DFT results

beta-BiI, +1.5% isotropic strain within the (001) plane by HSE -> computed band gap 1.0 eV; vs experiment: BiI (C2/m): band gap 0.12 eV (at 316 K, by angle-resolved photoemission, on a single crystal)
NbP (niobium phosphide) (P-6m2) by PET-OMAD-S (machine-learned potential) -> shear modulus (Hill average) 100.6 GPa, Young's modulus (Hill average) 253.3 GPa, elastic constant C11 239.8 GPa, elastic constant C12 107.5 GPa, elastic constant C13 144.5 GPa, elastic constant C33 355.5 GPa
Pt2GeSi (Pmma), +2% biaxial strain in the (001) plane by r²SCAN -> density of states within about 0.2 eV of the Fermi level 0.180 states/eV per atom, mean in-plane stress, positive in tension 5.211 GPa
ZrSeS (P3m1) by PBE+D3(BJ) -> mean electron mass 0.56 m_e
α-Si3N4 (P31c), -2.4% uniaxial strain along [0001] by GGA-PBE -> computed band gap 4.3 eV; vs experiment: unstrained Si3N4 (P31c): optical gap 5.6 eV (powder, diffuse reflectance edge)
Fe (Fm-3m) by GGA-PBEsol -> volume 10 Å³/atom; vs experiment: volume 11.58 Å³/atom (diffraction)
TaNb5N6 (Cm), +1.5% biaxial strain in the (001) plane by GGA-PBE -> density of states within about 0.4 eV of the Fermi level 0.207 states/eV per atom, energy relative to the unstrained cell 8.885 meV/atom, mean in-plane stress, positive in tension 9.058 GPa
CoSbO4 (I-4m2) by GGA-PBE (remark: doubtful) -> net moment 0.2 μB/atom
PtCo3Si4 (platinum cobalt silicide) (R3) by GGA-PBEsol -> volume 11 Å³/atom
CdSnSSe (Pm), -3% isotropic strain within the (001) plane by optB88-vdW -> density of states within about 0.2 eV of the Fermi level 0.126 states/eV per atom
TaNbC2 (tantalum niobium carbide) (P-6m2), -0.8% isotropic strain within the (0001) plane by PET-OMat-S (machine-learned potential) -> energy relative to the unstrained cell 2.811 meV/atom, mean in-plane stress, positive in tension -4.252 GPa
AgCuAl2 intermetallic (P-6m2), +2% isotropic strain within the (10-10) plane by EAM (force field) -> energy relative to the unstrained cell 4.936 meV/atom, mean in-plane stress, positive in tension 2.456 GPa